{"compound": "orthorhombic BaGd2CuO5", "space_group": "Pnma, No. 62", "method": "PBEsol", "m_spin(Gd) [μB]": 6.78, "m_spin(Cu) [μB]": 0.52}
{"compound": "monoclinic CoP2", "space_group": "P2_1/c, No. 14", "system": "geometry optimized with r2SCAN", "method": "an optimally tuned hybrid", "calculated direct band gap [eV]": 0.70, "measured": "band gap 0.34 eV (powder, temperature dependence of resistivity)"}